hexagonal Ga2TeS in P6_3mc, #186, +0.8% biaxial strain in the (0001) plane by MACE-MPA-0+D3(BJ) (machine-learned potential) -> average volume per atom 26.2 Å³/atom
tolovkite (IrSbS) by PET-OMat-S+D3(BJ) (machine-learned potential) -> average volume per atom 18.3 Å³/atom; vs experimental value: IrSbS (Pca21): volume = 18.23 Å³/atom (diffraction)
BaPtSi3 in I4mm by PET-MAD-S 1.6 (machine-learned potential) -> average volume per atom 19.7 Å³/atom
monoclinic Re3S3SeTe2 in Cm, #8 by r²SCAN+D3(BJ) -> average volume per atom 21.0 Å³/atom
rhombohedral SrMg2TeO6 in R-3, #148, at 5 GPa by DFT-LDA -> average volume per atom 12.0 Å³/atom
Ge3Sn in R-3m by GFN1-xTB (tight binding) -> average volume per atom 26.3 Å³/atom
orthorhombic silicon carbide in Imm2, #44 by DFT (r2SCAN) -> average volume per atom 10.9 Å³/atom; vs experimental value: SiC (R3m): volume = 10.36 Å³/atom (diffraction)
rhombohedral SrY2P in R-3m, #166 by DFT (PBEsol) -> average volume per atom 32.2 Å³/atom
tetragonal Mg3Cu2In in P4/mmm, #123 by OFR2 -> average volume per atom 17.2 Å³/atom
La2PtPdP2 in P-6m2 by DFT (PBEsol) -> average volume per atom 20.5 Å³/atom
tetragonal HfTa2WO10 in P4mm, #99 by DFT (PBEsol) -> average volume per atom 14.3 Å³/atom
tetragonal InAlSb2 in P-4m2, #115, +1% biaxial strain in the (001) plane by PET-OMAD-S (machine-learned potential) -> average volume per atom 32.0 Å³/atom
orthorhombic dicobalt nitride in Pnnm, #58, +1.6% biaxial strain in the (001) plane by DFT (PBEsol) -> average volume per atom 8.9 Å³/atom; vs experimental value: unstrained Co2N (Pnnm): volume = 9.52 Å³/atom (diffraction)
MgZn2O3 in I-4m2, at 4 GPa by rigid-ion Morse (force field) -> average volume per atom 11.5 Å³/atom
Ta2Ti2GeSi in P4mm by DFT (r2SCAN) -> average volume per atom 15.8 Å³/atom
tetragonal SrYGa in P4/nmm, #129 by AM05 -> average volume per atom 31.3 Å³/atom
monoclinic Ga4PAs3 in Pm, #6 by PBEsol+D3 -> average volume per atom 22.1 Å³/atom
rhombohedral Rb2InBiI6 in R3, #146, at 2 GPa by DFT (PBEsol) -> average volume per atom 40.2 Å³/atom
orthorhombic PdNiGeSi in Pmc2_1, #26 by r²SCAN+rVV10 -> average volume per atom 13.9 Å³/atom
MgPb2SSe2 in P-3m1 by TM -> average volume per atom 25.0 Å³/atom
PtGaGe in F-43m by MS-PBEl -> average volume per atom 17.5 Å³/atom
Ga3In2Bi5 in I-4m2, +0.8% biaxial strain in the (100) plane by PET-OMat-S (machine-learned potential) -> average volume per atom 36.8 Å³/atom
hexagonal Ca5Mg in P-6m2, #187 by rev-vdW-DF2 -> average volume per atom 39.4 Å³/atom
stibnite-type bismuth sulfide, -1.6% uniaxial strain along [001] by HSE06+D3(BJ) -> average volume per atom 23.4 Å³/atom; vs experimental value: unstrained Bi2S3 (Pnma): volume = 25.36 Å³/atom (diffraction)
C15b Laves phase MgCu4Sn, -1% biaxial strain in the (001) plane by PET-OMAD-S (machine-learned potential) -> average volume per atom 13.9 Å³/atom
tetragonal SrIn2 in I4_1/amd, #141 by DFT (r2SCAN) -> average volume per atom 32.4 Å³/atom
L10 MnPd by DFT (r2SCAN) -> average volume per atom 15.0 Å³/atom; vs experimental value: volume = 14.84 Å³/atom (diffraction)
rock-salt titanium carbide in Fm-3m, #225, -1.5% uniaxial strain along [001] by r²SCAN+rVV10 -> average volume per atom 10.0 Å³/atom; vs experimental value: unstrained TiC (Fm-3m): volume = 10.13 Å³/atom (diffraction)
Ag2HgGeS2Te2 in Fmm2 by SOGGA -> average volume per atom 26.3 Å³/atom
monoclinic Be2Ge2P3Bi in C2, #5 by optB86b-vdW -> average volume per atom 19.8 Å³/atom
trigonal Mg2Cd4SeTe5 in P3m1, #156 by revPBE0 -> average volume per atom 34.2 Å³/atom
GdGa3O6 in R3 by hybrid DFT (HSE06) -> average volume per atom 10.7 Å³/atom